Computed values

## Hg$_{2}$LaMg$_{2}$ [Fmmm, orthorhombic]
GGA-PBEsol results
cell length a: 6.225 Å
lattice constant b: 6.241 Å
unit cell dimension c: 12.71 Å
crystal density: 7.919 g/cm3
avg. NN distance r$_{NN}$: 2.942 Å
Hg–neighbour distance averaged over the 5 closest atoms: 2.824 Å

## TaNi2Al [Fm-3m], -0.5% biaxial strain in the (001) plane
EAM (force field) results
strain energy: 0.064 meV/atom
mean biaxial stress (tension positive): -0.131 GPa

## CdSr$_{2}$Sb$_{2}$ [Cmc2$_{1}$, orthorhombic], on the lattice of Sr2MgSb2
DD-r²SCANH results
computed lowest direct bandgap: 1.424 eV

## Sc2ZrO [Cmmm]
SevenNet-0 (machine-learned potential) results
remark: doubtful: it relaxed to a cell whose proportions differ from the given one's by over 8%
G$_{Hill}$: 27.24 GPa
isotropic Young's modulus in the Voigt–Reuss–Hill (VRH) scheme: 76.78 GPa
Hill-averaged Poisson ratio: 0.409
polycrystalline longitudinal sound velocity: 6.241 km/s
polycrystalline shear wave velocity: 2.443 km/s
Debye temperature Θ$_{D}$ from the average sound velocity: 315.0 K

## HfWSi$_{2}$ [P2$_{1}$/m, monoclinic]
GGA-PBEsol results
remark: without LO-TO splitting
highest optical phonon frequency at Γ: 444 cm-1

## SbTe$_{2}$Se$_{3}$ [Pm, monoclinic]
DFT-LDA results
remark: doubtful: it includes the strain energy of another functional's geometry
mixing energy relative to SbTe$_{5}$ and SbSe$_{5}$ in the P2/m structure: -29.40 meV/atom

## Ti$_{4}$PN$_{2}$S [P$\bar{6}$m2, hexagonal]
GGA-PBEsol results
electron-phonon resistivity at 300 K: 19.0 μΩ cm

## ordered BeZn$_{1.5}$Cd$_{0.5}$Se$_{0.5}$S$_{1.5}$Te [P1, triclinic]
r²SCAN+SOC results
volume per atom: 21.8 Å³ per atom

## Lu4N3 [I4/mmm]
SevenNet-0 (machine-learned potential) results
E$_{form}$: -1.60 eV/atom

## SnPb$_{5}$Te$_{6}$ [C2/m, monoclinic], +2.25% biaxial strain in the (100) plane, other dimensions held
HSE06 hybrid DFT results
lowest zone-centre optic mode frequency (negative when imaginary): -46.49 cm-1

## Pd$_{3}$MoTi$_{2}$Ge$_{3}$ [Amm2, orthorhombic]
r²SCAN+SOC results
E$_{form}$: -0.51 eV/atom

## Cu2NiAl3 [P4/mmm]
HSE12s results
volume per atom: 12.7 Å³ per atom

## AsSBr [P2$_{1}$/m, monoclinic]
rVV10 results
volume per atom: 25.9 Å³ per atom

## BaRbAs [P6$_{3}$/mmc, hexagonal], on the lattice of KBaAs
sX-LDA results
computed band-gap energy: 0.85 eV

## kotulskite (palladium monotelluride)
HSE12 results
computed band-gap energy: 0.00 eV
observed: band gap = 0 eV (NiAs type, a metal, no gap)

## SnAgMg$_{6}$ [P4/mmm, tetragonal]
DFT-LDA results
remark: doubtful
density of electronic states g(E) within roughly 0.2 eV on either side of the Fermi level: 0.324 states/eV per atom

## rutile (titanium(IV) oxide), +5.4% shear strain between [110] and [001]
r2SCAN meta-GGA results
avg. NN distance r$_{NN}$: 1.935 Å
minimum distance from O to its nearest neighbors: 1.921 Å
first-shell O bond distance (max.): 1.982 Å

## ordered Mg$_{0.5}$Zn$_{0.5}$Se [R3m, rhombohedral]
MACE-MPA-0 (machine-learned potential) results
E$_{form}$: -0.98 eV/atom

## VF$_{2}$Cl$_{2}$ [P2/c, monoclinic], at 4.5 GPa
r²SCAN+rVV10 results
volume per atom: 15.7 Å³ per atom

## Zr2TiSn [P4/mmm]
SevenNet-l3i5 (machine-learned potential) results
remark: without LO-TO splitting
highest optical phonon frequency at Γ: 168 cm-1

## Nb$_{2}$CSb MAX phase [P6$_{3}$/mmc, hexagonal]
HISS results
computed band-gap energy: 0.00 eV

## silver sesquioxide (Ag$_{2}$O$_{3}$) [Fdd2, orthorhombic]
MACE-MPA-0 (machine-learned potential) results
remark: without LO-TO splitting
highest optical phonon frequency at Γ: 477 cm-1

## AuYOS [Cmme, orthorhombic]
GGA-PBEsol results
remark: doubtful
direction-averaged hole mass m$_{h}$ (harmonic mean): 0.284 m_0

## dilithium oxide (Li$_{2}$O) [P4$_{2}$/mnm, tetragonal]
WC results
volume per atom: 9.4 Å³ per atom
observed: Li2O (Fm-3m): volume = 8.18 Å³/atom (diffraction)